Compound, Symmetry, Case, lab value, Method, Remark, Result
CaSb2O4, P42/mbc, -, -, HSE06 hybrid DFT, -, calculated energy gap 3.60 eV
Hf3AsN3, P-31m, -, -, r2SCAN meta-GGA, -, total magnetic moment per atom 0.00 μB/atom
Fe3MnO2N3, P3m1, -, -, r2SCAN meta-GGA, -, largest atomic magnetic moment 3.40 Bohr magnetons; magnetization 0.00 T; FM stabilisation energy against the most favourable competing order -272 meV per magnetic atom
BiSc3B4O12(110) surface, C2/c, -, -, r2SCAN meta-GGA, -, surface energy γ 0.94 J/m2
Ir3Cs2Sb3, P63/mcm, -, -, r²SCAN+rVV10, -, total magnetic moment per atom 0.00 μB/atom
AlTlTeO6(10-11) surface, P321, -, -, r2SCAN meta-GGA, may be polar, surface energy γ 1.13 J/m2
InZn2S4(01-15) surface, R-3m, -, -, r²SCAN+rVV10, -, surface energy γ 0.29 J/m2
Cs2CuVTe4, Fddd, -, -, HSE06 hybrid DFT, -, calculated energy gap 1.46 eV
VNb10CrAsTe15(10-1) surface, Pm, slab: large, -, r2SCAN meta-GGA, -, ΔE_H* (r2SCAN) -0.64 eV; ΔE_N* (r2SCAN) -0.94 eV; r2SCAN-calculated ΔΔE_ads(H − N) 0.30 eV
monazite LaPO4, -, -, "optical gap 8.0 eV (host exciton creation energy near 10 K), band gap 8.7 eV", HSE06 hybrid DFT, -, calculated Eg (direct) 7.61 eV; calculated band-gap energy (incl. SOC) 7.49 eV
Rh3Sc4, Cmmm, nonmagnetic calculation, -, r2SCAN meta-GGA, -, volume per atom 18.6 Å³/atom
AlGaNi2, P4/mmm, -, -, DFT (PBEsol), -, theoretical density 7.54 g/cc; total DOS at the Fermi energy 0.41 per eV per atom